First-principles data

Task: estimate the PBEsol result for CdPbSSe in R3m, rhombohedral.
Answer: volume 23.9 Å³ per atom

Q: What does HSE06@PBE give for calcite-type gallium borate in R$\bar{3}$c, rhombohedral?
A: The calculated band gap is 6.04 eV.

Q: What does MACE-MPA-0 (machine-learned potential) give for Cs2HgS2 in Pbam (-1.2% biaxial strain in the (010) plane)?
A: The energy relative to the unstrained cell is 0.738 meV/atom and the mean in-plane stress, positive in tension is -0.248 GPa.

Task: estimate the PBEsol result for ordered Zn$_{0.5}$Cd$_{0.5}$Sn$_2$O$_3$ in Cm, monoclinic.
Answer: volume 17.4 Å³ per atom

Q: What does PBEsol give for half-Heusler BiNiTm?
A: The density of states within about 0.2 eV of the Fermi level is 3.256 states/eV per atom, the mean Fermi velocity is 0.656 10⁵ m/s, the spin polarisation near the Fermi level is -88.19 % and the largest spin moment on one atom is 1.462 μB.

Task: estimate the r2SCAN result for ZrSn$_2$PtSe$_8$ (zirconium tin platinum selenide) in C2/m, monoclinic.
Answer: formation energy -0.67 eV per atom

Task: estimate the PET-OMat-S (machine-learned potential) result for EuSiN2 in No. 156.
Answer: formation energy -0.67 eV per atom

Q: What does PBEsol give for C$_2$N$_3$Ti$_5$ in I4/mmm, tetragonal ((110) in-plane biaxial strain of -1%)?
A: The calculated band gap is 0.00 eV.

Q: What does MACE-MPA-0 (machine-learned potential) give for LiAlSn2O6 in R3 (remark: without LO-TO splitting)?
A: The highest zone-center phonon is 659 cm⁻¹.

Q: What does PBE give for theta-Al2O3 in C2/m (-1% biaxial strain in the (001) plane)?
A: The longest distance from O to its first shell of neighbours is 2.006 Å and the strain normal to the (001) plane is 0.525 %.

Q: What does LDA give for huntite-type B$_4$Fe$_3$LaO$_{12}$ (remark: not the ground state; doubtful: it includes the strain energy of another functional's geometry)?
A: The formation energy is -2.35 eV per atom.

Task: estimate the HSE06 result for GaVS$_4$ (gallium vanadium sulfide) in Cmcm, orthorhombic.
Answer: calculated band gap 1.25 eV

Q: What does PBE+D3(BJ) give for AuH$_2$KO$_2$ in Pm, monoclinic (remark: doubtful: it includes the strain energy of another functional's geometry)?
A: The formation energy is -0.79 eV per atom.

Task: estimate the PET-OMat-S (machine-learned potential) result for HgMg3S3Se in P3m1 (remark: without LO-TO splitting).
Answer: highest zone-center phonon 357 cm⁻¹

Q: What does vdW-DF-C09 give for NbW$_3$S$_8$ (niobium tungsten sulfide) in Pmm2, orthorhombic (biaxially strained by +1% in the (010) plane, cell otherwise fixed) (remark: doubtful)?
A: The density of states within about 0.4 eV of the Fermi level is 0.227 states/eV per atom.

Q: What does optB88-vdW give for Ge5Si3 in Cm (+1% biaxial strain in the (001) plane)?
A: The calculated smallest direct gap is 0.174 eV.

Task: estimate the HSE06@PBE result for CdGeO3 in R-3c (+2% biaxial strain in the (0001) plane).
Answer: calculated smallest direct gap 2.355 eV

Q: What does PBE give for Zr$_2$TiPtSi$_4$ (zirconium titanium platinum silicide) in Pm, monoclinic ((001) in-plane biaxial strain of +2%)?
A: The volume is 17.0 Å³ per atom.

Q: What does PBE give for cubic barium metaplumbate (remark: doubtful)?
A: The density of states within about 0.2 eV of the Fermi level is 0.093 states/eV per atom.

Task: estimate the PBEsol result for BiIn$_5$Sb$_4$ in Imm2, orthorhombic ((001) in-plane biaxial strain of -1.5%).
Answer: volume 34.8 Å³ per atom

Q: What does MACE-MPA-0 (machine-learned potential) give for zinc-blende gallium arsenide in F$\bar{4}$3m, cubic ((110) in-plane biaxial strain of +1%)?
A: The lowest optical phonon at the zone centre (negative if imaginary) is 241.2 cm⁻¹.

Task: estimate the PBEsol result for ordered PbHf$_{0.5}$Ti$_{0.5}$O$_3$ in Pmm2, orthorhombic (+1% uniaxial strain parallel to [010]) (remark: doubtful).
Answer: electron effective mass 1.04 electron masses

Task: estimate the PBE result for lead metastannate in I4/m, tetragonal.
Answer: electron effective mass 0.52 electron masses

Task: estimate the PBEsol result for nickel tungstate in P2/c, monoclinic ((100) in-plane biaxial strain of -3%).
Answer: largest spin moment on one atom 1.494 μB, energy relative to the unstrained cell 17.32 meV/atom and mean in-plane stress, positive in tension -8.671 GPa
In experiments on NiWO4 (P2/c), the ordered moment is 2.25 μB (for Ni, by neutron diffraction, on a single crystal).

Task: estimate the GW (G0W0 from PBE) result for rutile titanium dioxide.
Answer: calculated smallest direct gap 3.241 eV
In experiments on TiO2 (P42/mnm), the smallest direct gap is 3.2 eV (rutile).

Q: What does PET-OMAD-S (machine-learned potential) give for NiAs-type PtSb?
A: The volume is 20.6 Å³ per atom.
Measurements on PtSb (P63/mmc) find a volume of 20.10 Å³/atom (diffraction).

Task: estimate the PBEsol result for SnSc$_2$Se$_4$ (tin scandium selenide) in I$\bar{4}$m2, tetragonal.
Answer: calculated band gap 0.00 eV

Task: estimate the r2SCAN result for Mo$_2$RuN$_3$ (molybdenum ruthenium nitride) in Cmc2$_1$, orthorhombic.
Answer: volume 10.0 Å³ per atom

Q: What does LDA give for ordered In$_{0.5}$Ga$_{0.5}$P in P$\bar{4}$m2, tetragonal (keeping the InGaAs$_2$ lattice)?
A: The calculated smallest direct gap is 0.281 eV.
Measurements on unstrained In0.5Ga0.5P (alloy, F-43m) find a band gap of 1.85 eV (direct).

Task: estimate the PET-OMAD-S (machine-learned potential) result for ordered PbTe$_{0.5}$S$_{0.5}$ in P$\bar{4}$m2, tetragonal (remark: without LO-TO splitting).
Answer: highest zone-center phonon 184 cm⁻¹

Task: estimate the SCAN result for YNbCoAu intermetallic in Amm2, orthorhombic (pressure: 6 GPa).
Answer: density of states within about 0.2 eV of the Fermi level 0.432 states/eV per atom and mean Fermi velocity 3.954 10⁵ m/s

Task: estimate the r2SCAN result for MoReSe$_4$ (molybdenum rhenium selenide) in P$\bar{6}$m2, hexagonal.
Answer: magnetic moment 0.17 μB per atom